PBE+U gives Gd3Co2B6 in P63/m a maximum local spin moment of 6.910 Bohr magnetons.
DFT-LDA gives PdAsSe in No. 71 (at 20 gigapascals) a DOS within ~0.2 eV of EF of 0.459 states/eV per atom.
GGA-PBE gives Mn2Co4SiSb in R-3m a magnetization M of 1.33 μB/atom.
GGA-PBE predicts that WMoSe2Te2 in No. 187 (remark: doubtful: it includes the strain energy of another functional's geometry) has an E_f of -0.39 eV/atom.
GGA-PBE predicts that CdIn2SiO6 in No. 123 has a mean atomic volume of 12.2 Å³/atom.
LDA (VWN) gives zirconium titanium molybdenum nitride (ZrTi2Mo2N5) in No. 12 (-3% equibiaxial strain in (001)) a DOS within ~0.2 eV of EF of 0.440 states/eV per atom.
SevenNet-0 (machine-learned potential) predicts that strontium titanium hafnium oxide (SrTi2HfO6) in No. 155 has a frequency of the lowest Γ-point optical mode (negative values denote imaginary frequencies) of -193.4 cm^-1.
PW91 gives lead tin titanium oxide (Pb2SnTi3O9) in No. 123 (remark: doubtful: it includes the strain energy of another functional's geometry) an E_f of -2.34 eV/atom.
GGA-PBE predicts that intermetallic MnAu in No. 166 (remark: not the ground state) has a magnetization M of 2.00 μB/atom.
DFT-LDA gives Sc3YIn2B3N9 in No. 157 (remark: doubtful: it includes the strain energy of another functional's geometry) an E_f of -1.04 eV/atom.
PET-OMat-S (machine-learned potential) gives calcium titanium nickel oxide (Ca2TiNiO6) in No. 123 a G_Hill of 86.36 GPa, a polycrystalline Young's modulus (Hill) of 214.3 GPa, a second-order elastic constant C11 of 254.1 GPa, a second-order elastic constant C12 of 91.46 GPa, a second-order elastic constant C13 of 72.35 GPa and a second-order elastic constant C33 of 261.1 GPa.
r²SCAN predicts that RuCoNi2 in Cc (+2.4% uniaxial strain along [100]) has a calculated energy gap of 0.00 eV.
GGA-PBE gives titanium iridium silicide (TiIrSi2) in No. 47 a DOS within ~0.2 eV of EF of 0.532 states/eV per atom and a Fermi-surface average of vF of 4.380 10⁵ m/s.
GGA-PBEsol gives carbon dioxide in No. 46 (+1% equibiaxial strain in (010)) a calculated Eg (direct) of 6.942 eV.
GGA-PBEsol gives intermetallic Fe2Co3Ni3 in No. 115 an E_f of -0.04 eV/atom.
r²SCAN predicts that intermetallic MoPt in No. 164 (in the unit cell of MoRu) has an average nearest-neighbour interatomic distance of 2.696 angstrom and a mean distance d_avg of the 12 nearest atoms from the Pt site of 2.744 angstrom.
Experiment gives In (I4/mmm) a volume of 25.49 Å³/atom (diffraction). revPBE gives indium metal in No. 166 a mean atomic volume of 28.7 Å³/atom.
rev-vdW-DF2 predicts that SnReS2Se2 in No. 156 has a DOS within ~0.2 eV of EF of 0.504 states/eV per atom.
GGA-PBEsol gives iron diantimonide in No. 58 (-2.25% equibiaxial strain in (010)) a strain-induced change in total energy of 18.01 meV per atom and an average in-plane normal stress (+ tensile, − compressive) of -6.973 GPa.
Experiment gives BiFeO3 (rhombohedrally distorted perovskite, R3c) an ordered moment of 4.11 μB (single crystal, for Fe). GGA-PBEsol predicts that bismuth iron oxide in No. 160 has a DOS within ~0.2 eV of EF of 0.549 states/eV per atom, a spin polarization around the Fermi energy of -58.57 % and a maximum local spin moment of 2.841 Bohr magnetons.
HSE06@PBE predicts that LaAgOS in P3m1 (+1.6% biaxial strain in the (0001) plane) has a calculated Eg (direct) of 1.406 eV.
GGA-PBE gives RhNiAl2 in P4/mmm (at 4.5 GPa) a mean atomic volume of 12.5 Å³/atom.
GGA-PBE predicts that titanium iridium oxide (TiIrO4) in No. 14 (under uniaxial strain of -0.5% in the [001] direction) has a mean atomic volume of 10.8 Å³/atom.
PBE+D4+U gives copper thallium oxide (CuTlO2) in No. 123 (under a pressure of 12 GPa, starting symmetry P4/mmm) (remark: doubtful) a DOS within ~0.2 eV of EF of 0.301 states/eV per atom.